{"compound": "Pt3Fe", "space_group": "No. 123", "method": "rSCAN", "remark": "not the ground state", "E_f [eV/atom]": -0.2, "experiment": "Pt3Fe (Pm-3m): formation enthalpy = -82.6 kJ/mol (give or take 0.024)"}